First-principles data

According to MACE-MPA-0 (machine-learned potential), Co1 Fe2 Mn1 (space group P$\bar{6}$m2, No. 187) (remark: without LO-TO splitting) has a highest optical phonon frequency at Γ of 214 cm-1.

At the GGA-PBE level, Mo2Rh3 (space group P-3m1) (at 20 GPa) shows a D(E) averaged from about 0.2 eV below to about 0.2 eV above E$_{F}$ of 1.182 states/eV per atom.

At the PBE+U level, Ba3CdCrO6 (space group R-3c) shows a formation energy per atom of -2.51 eV per atom.

At the RPBE level, Mg1 O3 Zn2 (space group Cmc2$_{1}$, No. 36) (+3% shear deformation between [010] and [100]) shows a hole effective mass (harmonic mean over directions) of 0.851 m_0, a total energy per atom referenced to zero strain of 1.504 meV atom⁻¹ and a shear stress σ$_{s}$ of 1.218 GPa.

According to GGA-PBE, HfTa4C5 (space group R-3m) (+1% biaxial strain in the (0001) plane, other dimensions held) has a D(E) averaged from about 0.2 eV below to about 0.2 eV above E$_{F}$ of 0.275 states/eV per atom.

According to PET-OMAD-S+D3(BJ) (machine-learned potential), Bi1 Li6 Sb1 (space group R$\bar{3}$m, No. 166) has an elastic stiffness coefficient c$_{44}$ of 23.18 GPa, a VRH Poisson's ratio of 0.206, an isotropic aggregate V$_{P}$ of 3.870 km/s, a speed of sound (shear waves, polycrystal) of 2.354 km/s and a Debye temperature from elastic constants of 305.9 K.

At the GGA-PBE level, AgNbS3 (space group R3) (R3 order with 50% unlike pairs) (remark: doubtful: it includes the strain energy of another functional's geometry) shows an energy relative to the R3c ordering of -41.89 meV atom⁻¹.

According to PW91, Al2 Co1 Ti1 (space group P3m1, No. 156) has a D(E) averaged from about 0.2 eV below to about 0.2 eV above E$_{F}$ of 0.763 states/eV per atom, a spin polarisation near the Fermi level of -29.62 % and a maximum site-projected spin moment of 0.524 μB.

At the GGA-PBEsol level, Cl1 O1 Y1 (space group P4/nmm, No. 129) (remark: without LO-TO splitting) shows a highest optical phonon frequency at Γ of 521 cm-1.

At the PET-OMat-S (machine-learned potential) level, Ag3 Au2 Pd1 Sn2 (space group Pm, No. 6) (+0.5% biaxial strain parallel to (010)) shows a cell volume per atom of 19.0 A^3/atom.

At the LDA+U level, Cu1 Ga2 O4 (space group Fd$\bar{3}$m, No. 227) (lattice fixed to that of CuRh$_{2}$O$_{4}$) shows a net magnetization of 0.14 μB/atom.

According to GGA-PBE, CrVO4 (space group P-421m) (-2.4% biaxial strain in the (100) plane) has a D(E) averaged from about 0.4 eV below to about 0.4 eV above E$_{F}$ of 0.375 states/eV per atom, a spin polarisation near the Fermi level of 66.37 %, a maximum site-projected spin moment of 2.279 μB, a total energy per atom referenced to zero strain of 9.696 meV atom⁻¹ and a mean biaxial stress (tension positive) of -6.517 GPa. Experiment gives unstrained CrVO4 (Cmcm) an ordered moment of 2.1 μB (for Cr, 4.2 K).

According to PET-OMat-S (machine-learned potential), In1 La2 N5 Sc2 (space group C2/m, No. 12) has a Hill-averaged shear modulus G$_{H}$ of 70.26 GPa and a polycrystalline Young's modulus (Hill) of 178.7 GPa.

According to PET-OMAD-S (machine-learned potential), Si5C3Ge2 (space group R3m) has a cell volume per atom of 13.8 A^3/atom.

At the r²SCAN level, MgSnN2 (space group P3m1) shows an elastic stiffness coefficient c$_{44}$ of 53.77 GPa.

According to MEAM (force field), Co3 Fe1 Mn1 Ni3 (space group P$\bar{4}$m2, No. 115) has an elastic stiffness coefficient c$_{44}$ of 93.49 GPa, a VRH Poisson's ratio of 0.326, an isotropic aggregate V$_{P}$ of 5.902 km/s, a speed of sound (shear waves, polycrystal) of 3.002 km/s and a Debye temperature from elastic constants of 446.5 K.

According to GGA-PBE, Cd1 Mg1 Te2 (space group R3m, No. 160) (under biaxial strain of +1.5% in the (0001) plane, other dimensions fixed) has a hole effective mass (harmonic mean over directions) of 0.256 m_0.

According to rev-vdW-DF2, GeSi5C5Sn (space group P3m1) (+2.4% biaxial strain in the (0001) plane) has an out-of-plane strain normal to (0001) of -0.316 %.

According to GGA-PBE, LiMgAs (space group F-43m) (+1.5% uniaxial strain along [001]) has a calculated band gap E$_{g}$ of 1.33 eV.

According to GGA-PBEsol, Al1 N2 P1 (space group Pmma, No. 51) has a D(E) averaged from about 0.2 eV below to about 0.2 eV above E$_{F}$ of 0.254 states/eV per atom.

According to PET-OMAD-S (machine-learned potential), C3 Nb3 Si1 V1 (space group P3m1, No. 156) (uniaxial strain ∥ [1$\bar{1}$00]: -3%, transverse dimensions constant) has a total energy per atom referenced to zero strain of 12.38 meV atom⁻¹ and an axial stress under uniaxial loading (tensile positive) of -11.62 GPa.

According to PBE+D2, B2 N3 Sb1 (space group Cmcm, No. 63) has a D(E) averaged from about 0.4 eV below to about 0.4 eV above E$_{F}$ of 0.293 states/eV per atom.

At the PW91 level, Cd5 Hg5 S2 Se8 (space group Cm, No. 8) (remark: doubtful: it includes the strain energy of another functional's geometry) shows a formation energy per atom of -0.40 eV per atom.

At the MACE-MPA-0 (machine-learned potential) level, NbPtSiP (space group P4/nmm) shows a formation energy per atom of -0.47 eV per atom.

At the GGA-PBE level, Ag5 In3 O4 (space group C2/m, No. 12) (pressurized to 4 GPa) shows a D(E) averaged from about 0.4 eV below to about 0.4 eV above E$_{F}$ of 0.226 states/eV per atom.

According to DFT-LDA, Cr2 Cu1 S4 (space group C2/m, No. 12) (remark: not the ground state; doubtful: it includes the strain energy of another functional's geometry) has a relative energy vs. the I41/amd polymorph of 14.28 meV atom⁻¹.

According to MACE-MPA-0 (machine-learned potential), Se1 Te1 V2 (space group C2/m, No. 12) has a formation energy per atom of -0.35 eV per atom.

According to HSE06@PBE, a two-dimensional (2D) nanosheet of Pd1 Te2 has a calculated band gap E$_{g}$ of 1.89 eV.

According to r2SCAN+rVV10, C4 Ta3 W1 (space group P2/m, No. 10) (remark: doubtful: it includes the strain energy of another functional's geometry) has an E − E(C2/m order, 46% unlike pairs) of 8.327 meV atom⁻¹.

At the PBE+D2 level, Heusler MnNi$_{2}$Sb shows a D(E) averaged from about 0.2 eV below to about 0.2 eV above E$_{F}$ of 0.583 states/eV per atom, a ⟨v$_{F}$⟩ of 4.318 10⁵ m/s, a spin polarisation near the Fermi level of -10.89 % and a maximum site-projected spin moment of 3.570 μB.

At the GGA-PBE level, Fe1 Ni1 (space group R$\bar{3}$m, No. 166) (+2% [11$\bar{2}$0] uniaxial strain) shows a D(E) averaged from about 0.2 eV below to about 0.2 eV above E$_{F}$ of 0.907 states/eV per atom, a ⟨v$_{F}$⟩ of 3.421 10⁵ m/s, a spin polarisation near the Fermi level of -48.36 % and a maximum site-projected spin moment of 2.409 μB. Experiment gives unstrained Fe1 Ni1 (alloy, Fm-3m) an ordered moment of 2.6 μB (for Fe, neutron diffuse scattering).

According to PET-MAD-S 1.6 (machine-learned potential), La2 Ni1 Se6 Si1 (space group P4/mmm, No. 123) (pressurized to 5 GPa) has a cell volume per atom of 21.0 A^3/atom.